Computed values

1. MgCd2Hg2Se5 [R3m, no. 160]: PET-OMat-S+D3(BJ) (machine-learned potential) shear modulus (Hill average) 13.85 GPa, Young's modulus (Hill average) 37.92 GPa, elastic constant C11 72.10 GPa, elastic constant C12 39.06 GPa, elastic constant C13 34.06 GPa, elastic constant C33 74.30 GPa
2. BeHg3S2Se2 [R3m, no. 160]: PET-MAD-S 1.6+D3(BJ) (machine-learned potential) shear modulus (Hill average) 16.01 GPa, Young's modulus (Hill average) 43.91 GPa, elastic constant C11 72.71 GPa, elastic constant C12 42.21 GPa, elastic constant C13 43.69 GPa, elastic constant C33 120.0 GPa
3. Ce2Cu2Cd [Immm]: PET-OMat-S (machine-learned potential) shear modulus (Hill average) 24.67 GPa, Young's modulus (Hill average) 65.04 GPa, Poisson's ratio (Hill average) 0.318, longitudinal speed of sound in a polycrystal 3.413 km/s, transverse speed of sound in a polycrystal 1.762 km/s, elastic Debye temperature 210.5 K
4. SrPtSb [P63/mmc, no. 194]: SevenNet-0 (machine-learned potential) shear modulus (Hill average) 17.85 GPa, Young's modulus (Hill average) 49.03 GPa, elastic constant C11 120.2 GPa, elastic constant C12 85.59 GPa, elastic constant C13 36.88 GPa, elastic constant C33 70.48 GPa
5. Rb2TlAs [Amm2, no. 38]: SevenNet-0 (machine-learned potential) shear modulus (Hill average) 5.07 GPa, Young's modulus (Hill average) 13.14 GPa, Poisson's ratio (Hill average) 0.297, longitudinal speed of sound in a polycrystal 1.976 km/s, transverse speed of sound in a polycrystal 1.062 km/s, elastic Debye temperature 101.9 K
6. SrScAg2Ga2 [P-3m1, no. 164]: SevenNet-l3i5 (machine-learned potential) shear modulus (Hill average) 21.33 GPa, Young's modulus (Hill average) 56.40 GPa, elastic constant C11 106.6 GPa, elastic constant C12 55.75 GPa, elastic constant C13 30.49 GPa, elastic constant C33 60.53 GPa
7. Rh3Cu7 [Cm, no. 8]: PET-OMat-S (machine-learned potential) shear modulus (Hill average) 58.64 GPa, Young's modulus (Hill average) 157.3 GPa, Poisson's ratio (Hill average) 0.342, longitudinal speed of sound in a polycrystal 4.965 km/s, transverse speed of sound in a polycrystal 2.434 km/s, elastic Debye temperature 349.4 K
8. B5PAs2Sb2 [Imm2, no. 44]: PET-OMAD-S (machine-learned potential) shear modulus (Hill average) 89.36 GPa, Young's modulus (Hill average) 216.0 GPa, Poisson's ratio (Hill average) 0.209, Vickers hardness (empirical estimate) 13.49 GPa, longitudinal speed of sound in a polycrystal 6.712 km/s, transverse speed of sound in a polycrystal 4.072 km/s
9. Ba2HfO4 [I4/mmm], at 15 GPa: PBEsol shear modulus (Hill average) 66.18 GPa, Young's modulus (Hill average) 178.0 GPa, elastic constant C11 364.7 GPa, elastic constant C12 100.3 GPa, elastic constant C13 113.8 GPa, elastic constant C44 31.98 GPa
10. CaB2S4 [Cccm, no. 66]: r2SCAN shear modulus (Hill average) 34.94 GPa, Young's modulus (Hill average) 86.22 GPa, Poisson's ratio (Hill average) 0.234, longitudinal speed of sound in a polycrystal 6.342 km/s, transverse speed of sound in a polycrystal 3.737 km/s
11. LaScCu2O4 [P-3m1, no. 164]: PBEsol shear modulus (Hill average) 26.06 GPa, Young's modulus (Hill average) 72.89 GPa, elastic constant C11 152.4 GPa, elastic constant C12 78.82 GPa, elastic constant C13 98.36 GPa
12. In5AuSb6 [C222, no. 21]: PET-MAD-S 1.6 (machine-learned potential) shear modulus (Hill average) 14.14 GPa, Young's modulus (Hill average) 38.56 GPa, Poisson's ratio (Hill average) 0.363, longitudinal speed of sound in a polycrystal 3.276 km/s, transverse speed of sound in a polycrystal 1.517 km/s, elastic Debye temperature 157.3 K
13. CsTlHg2Sb2 [P-3m1, no. 164]: PBEsol shear modulus (Hill average) 11.49 GPa, Young's modulus (Hill average) 30.01 GPa, elastic constant C11 62.48 GPa, elastic constant C12 36.75 GPa, elastic constant C13 17.41 GPa, elastic constant C33 19.77 GPa
14. Pb2MgSnS4 [R-3m]: PET-OMAD-S (machine-learned potential) shear modulus (Hill average) 31.10 GPa, Young's modulus (Hill average) 79.35 GPa, elastic constant C11 90.20 GPa, elastic constant C12 35.84 GPa, elastic constant C13 45.59 GPa, elastic constant C33 98.62 GPa
15. CdSiF6 [R-3, no. 148]: PET-MAD-S 1.6 (machine-learned potential) shear modulus (Hill average) 21.34 GPa, Young's modulus (Hill average) 50.81 GPa, elastic constant C11 52.01 GPa, elastic constant C12 -2.85 GPa, elastic constant C13 24.92 GPa, elastic constant C33 73.33 GPa
16. LiHg2InS4 [Pmn21, no. 31]: MACE-MPA-0+D3(BJ) (machine-learned potential) shear modulus (Hill average) 14.48 GPa, Young's modulus (Hill average) 39.35 GPa, Poisson's ratio (Hill average) 0.359, longitudinal speed of sound in a polycrystal 3.420 km/s, transverse speed of sound in a polycrystal 1.602 km/s, elastic Debye temperature 186.2 K
17. Cs2PdF3Cl [Amm2, no. 38]: PET-MAD-S 1.6 (machine-learned potential) shear modulus (Hill average) 9.06 GPa, Young's modulus (Hill average) 23.41 GPa, Poisson's ratio (Hill average) 0.292, longitudinal speed of sound in a polycrystal 2.692 km/s, transverse speed of sound in a polycrystal 1.460 km/s, elastic Debye temperature 163.8 K
18. Sr3Cu2Zn2Sb4 [P-3m1]: PBEsol shear modulus (Hill average) 14.44 GPa, Young's modulus (Hill average) 39.60 GPa, elastic constant C11 112.5 GPa, elastic constant C12 36.17 GPa, elastic constant C13 27.68 GPa, elastic constant C33 68.63 GPa
19. In4NP2As [Pm]: PET-OMAD-S (machine-learned potential) shear modulus (Hill average) 28.60 GPa, Young's modulus (Hill average) 75.57 GPa, Poisson's ratio (Hill average) 0.321, Vickers hardness (empirical estimate) 4.319 GPa, longitudinal speed of sound in a polycrystal 4.460 km/s, transverse speed of sound in a polycrystal 2.289 km/s
20. Cu2CrGeSe4 [I-42m, no. 121]: PET-OMat-S (machine-learned potential) shear modulus (Hill average) 16.08 GPa, Young's modulus (Hill average) 44.15 GPa, elastic constant C11 72.45 GPa, elastic constant C12 58.43 GPa, elastic constant C13 48.94 GPa, elastic constant C33 67.76 GPa
21. Cr5Fe3 [Cmmm, no. 65]: MEAM (force field) shear modulus (Hill average) 92.51 GPa, Young's modulus (Hill average) 239.7 GPa, Poisson's ratio (Hill average) 0.295, longitudinal speed of sound in a polycrystal 6.525 km/s, transverse speed of sound in a polycrystal 3.515 km/s, elastic Debye temperature 512.4 K
22. Pd4AgAu2 [C2/m]: EAM (force field) shear modulus (Hill average) 39.13 GPa, Young's modulus (Hill average) 109.1 GPa, highest zone-centre vibration of the computed cell 192.6 cm⁻¹, energy relative to the C2/c order 0.332 meV/atom, Poisson's ratio (Hill average) 0.394, longitudinal speed of sound in a polycrystal 3.983 km/s
23. Sr2InBi5 [Cmmm]: PET-MAD-S 1.6 (machine-learned potential) shear modulus (Hill average) 10.56 GPa, Young's modulus (Hill average) 29.22 GPa, energy relative to the I4/mmm structure 3.82 meV/atom, Poisson's ratio (Hill average) 0.384, longitudinal speed of sound in a polycrystal 2.530 km/s, transverse speed of sound in a polycrystal 1.098 km/s
24. Hg4Se3S [P-43m, no. 215]: SevenNet-0 (machine-learned potential) shear modulus (Hill average) 8.00 GPa, Young's modulus (Hill average) 22.61 GPa, elastic constant C11 50.87 GPa, elastic constant C12 39.29 GPa, elastic constant C44 9.94 GPa, Poisson's ratio (Hill average) 0.413
25. Pb4ZnSeTe4 [Cm, no. 8]: r2SCAN shear modulus (Hill average) 12.57 GPa, Young's modulus (Hill average) 31.17 GPa, Poisson's ratio (Hill average) 0.240, longitudinal speed of sound in a polycrystal 2.254 km/s, transverse speed of sound in a polycrystal 1.318 km/s
26. SrCuSb [P4/nmm, no. 129], on the lattice of SrCuBi: PBEsol (remark: doubtful: differences from other cells or methods may come from unequal k-meshes, smearings or other settings) shear modulus (Hill average) 23.50 GPa, Young's modulus (Hill average) 58.10 GPa, elastic constant C11 69.75 GPa, elastic constant C12 19.61 GPa, elastic constant C13 23.45 GPa, elastic constant C33 58.42 GPa [observed: unstrained SrCuSb (P63/mmc): shear modulus = 35 GPa (polycrystal, 99% dense, 295 K, sing-around ultrasonics), Young's modulus = 85 GPa (polycrystal, 99% dense, 295 K, sing-around ultrasonics)]
27. La4BiAs2Te [P2/m, no. 10]: PET-MAD-S 1.6 (machine-learned potential) shear modulus (Hill average) 33.53 GPa, Young's modulus (Hill average) 82.97 GPa, Poisson's ratio (Hill average) 0.237, longitudinal speed of sound in a polycrystal 3.818 km/s, transverse speed of sound in a polycrystal 2.241 km/s, elastic Debye temperature 232.0 K
28. Fe2Mn [P-3m1]: MACE-MPA-0 (machine-learned potential) shear modulus (Hill average) 78.43 GPa, Young's modulus (Hill average) 191.4 GPa, elastic constant C11 275.8 GPa, elastic constant C12 50.88 GPa, elastic constant C13 14.21 GPa, elastic constant C33 315.6 GPa
29. In4NPAs2 [P3m1, no. 156]: GFN1-xTB (tight binding) shear modulus (Hill average) 11.12 GPa, Young's modulus (Hill average) 31.33 GPa, elastic constant C11 78.66 GPa, elastic constant C12 46.30 GPa, elastic constant C13 40.57 GPa, elastic constant C33 102.3 GPa
30. Ni2Co5Cu [Cmmm, no. 65]: PBEsol shear modulus (Hill average) 110.4 GPa, Young's modulus (Hill average) 285.4 GPa, Poisson's ratio (Hill average) 0.292, longitudinal speed of sound in a polycrystal 6.330 km/s, transverse speed of sound in a polycrystal 3.429 km/s, elastic Debye temperature 520.1 K
31. Mg7Sn [P-6m2, no. 187]: MACE-MPA-0 (machine-learned potential) shear modulus (Hill average) 16.36 GPa, Young's modulus (Hill average) 43.25 GPa, elastic constant C11 62.59 GPa, elastic constant C12 30.15 GPa, elastic constant C13 27.92 GPa, elastic constant C33 66.71 GPa
32. CoMo2Ni3GeSi5 [P4mm, no. 99]: MACE-MPA-0 (machine-learned potential) shear modulus (Hill average) 57.41 GPa, Young's modulus (Hill average) 153.5 GPa, Poisson's ratio (Hill average) 0.337